At the RS-DDH level, gold at the aluminum position in zinc aluminate spinel (substituted fraction x = 1/16) shows a calculated widest gap near the Fermi level of 3.810 eV, a calculated gap between filled and empty levels of 3.810 eV, a net spin moment of the cell of 2 μB and a largest spin moment on one atom of 0.967 μB.
At the evGW@r²SCAN level, SrSnP2O8 (space group P-3, no. 147) shows a calculated widest gap near the Fermi level of 7.787 eV and a calculated gap between filled and empty levels of 7.787 eV. In experiments on SrSnP2O8 (phase not stated), the optical gap is 3.76 eV (UV absorption edge, UV-Vis absorption).
At the DFT-HSE06 level, a neutral hydrogen interstitial defect in GeSi5 (space group C222, no. 21) (supercell of 48 atoms) shows a calculated widest gap near the Fermi level of 0.977 eV and a calculated gap between filled and empty levels of 0.000 eV.
At the TPSS level, rock-salt strontium monoxide shows a calculated widest gap near the Fermi level of 3.354 eV and a calculated gap between filled and empty levels of 3.354 eV. Experiment gives it a band gap of 5.7 eV.